Calculated properties

Within mBEEF, MgScCu (Cmcm, No. 63) is found to have a density of states within about 0.2 eV of the Fermi level of 0.684 states/eV per atom.
ordered Si0.75Ge0.25 (Fm-3m, No. 225) was studied in DFT (LDA) (remark: doubtful: the k-mesh, or the interpolation on it, may be too coarse), where its density of states within about 0.2 eV of the Fermi level equals 0.448 states/eV per atom and its mean Fermi velocity equals 14.44 10⁵ m/s.
Within DFT-r2SCAN, Hg5Zn2Se7 (I-4m2, No. 119) is found to have a density of 7.290 g/cm³, a mean distance to the nearest neighbour of 2.588 Å, a lattice constant a of 4.242 Å, a lattice constant c of 42.70 Å and a mean distance from the Se site to its 4 nearest neighbours of 2.615 Å.
LaY3Ag2 (P4/mmm) was studied in MACE-MPA-0 (machine-learned potential), where its volume equals 28 Å³/atom.
L12 TiCo3 (+0.75% biaxial strain parallel to (001)) was studied in WC, where its net magnetic moment equals 0.7 μB/atom.
SrTiF6 (R-3m) (-1.5% biaxial strain in the (0001) plane) was studied in MACE-MPA-0 (machine-learned potential), where its energy relative to the unstrained cell equals 2.169 meV/atom and its mean in-plane stress, positive in tension equals -1.774 GPa.
CsNaMgSe2 (I-4m2, No. 119) was studied in DFT-r2SCAN, where its formation energy equals -1.4 eV/atom.
Within DFT-r2SCAN, ZnGeN2 (R-3m, No. 166) (remark: doubtful) is found to have a formation energy of 0.1 eV/atom.
KMgBN2 (I-4m2, No. 119) was studied in DFT-PBEsol (remark: without LO-TO splitting), where its highest zone-center phonon frequency equals 1673 cm-1.
Within r²SCANh, wolframite-type MgWO4 (P2/c, No. 13) (+1% biaxial strain parallel to (001)) is found to have a calculated smallest direct gap of 4.787 eV. Experimentally, MgWO4 (P2/c) has an optical gap of 4.17 eV (at an unstated temperature, by ultraviolet–visible spectroscopy, on a sample made by solid-state reaction).
Within BEEF-vdW, ZrTiOSe (P-6m2) is found to have a density of states within about 0.2 eV of the Fermi level of 0.730 states/eV per atom.
Cd2OSe (I-42d) was studied in WC (remark: without LO-TO splitting), where its highest zone-center phonon frequency equals 434 cm-1.
Zn3Ge (Pm-3m, No. 221) was studied in PET-OMAD-S (machine-learned potential), where its elastic constant C11 equals 104.2 GPa, its elastic constant C12 equals 61.72 GPa and its elastic constant C44 equals -3.16 GPa.
Within r²SCAN+rVV10, ordered Ti0.5Hf0.5B (Amm2, No. 38) is found to have a density of states within about 0.2 eV of the Fermi level of 0.478 states/eV per atom, a mean Fermi velocity of 4.309 10⁵ m/s, a Drude plasma energy (mean over directions) of 4.787 eV and a resistivity times mean free path, ρλ (mean over directions) of 10.62 10⁻¹⁶ Ω m².
Within DFT-PBEsol, La2PtSi2Ge (Pmm2, No. 25) is found to have a density of states within about 0.4 eV of the Fermi level of 0.496 states/eV per atom, a highest zone-centre vibration of the computed cell of 382.4 cm⁻¹ and an energy of mixing from La2PtGe3 and La2PtSi3 in the Pmm2 structure of -9.342 meV/atom.
Within CAM-B3LYP, Cd2SCl2 (P-3m1) is found to have a calculated smallest direct gap of 5.864 eV.
BaMg2Pt (R3m, No. 160) was studied in MACE-MPA-0 (machine-learned potential), where its lowest optical phonon at the zone centre (negative if imaginary) equals 58.39 cm⁻¹.
Within DFT-r2SCAN, ordered Cs0.25Rb0.75O (C2, No. 5) is found to have a density of 4.072 g/cm³, a mean distance to the nearest neighbour of 2.168 Å, a lattice constant a of 7.207 Å, a lattice constant b of 7.415 Å, a lattice constant c of 6.926 Å and a β of the conventional cell of 92.65 °.
Within DFT-r2SCAN, Mg2La3Ga (Cmmm) is found to have a density of 4.972 g/cm³, a mean distance to the nearest neighbour of 3.298 Å, a lattice constant a of 5.518 Å, a lattice constant b of 16.74 Å, a lattice constant c of 3.869 Å and a mean distance from the Ga site to its 8 nearest neighbours of 3.289 Å.
Within DFT-HSE06, A15 Cr3Si (-2.4% biaxial strain parallel to (110)) (remark: without LO-TO splitting) is found to have a highest zone-center phonon frequency of 482 cm-1.
Within DFT-PBEsol, Ta2NbN3 (Cm) is found to have a bulk modulus of 355 GPa.
Within vdW-DF2, TiRhCuSn (F-43m) is found to have a volume of 17 Å³/atom.
Within DFT-r2SCAN, Ca2Y2AgAuTe6 (Amm2) (-1% biaxial strain in the (001) plane) is found to have a calculated smallest direct gap of 1.075 eV.
Within DFT-r2SCAN, Na2HgF5 (P4/mmm) (remark: without LO-TO splitting) is found to have a highest zone-center phonon frequency of 524 cm-1.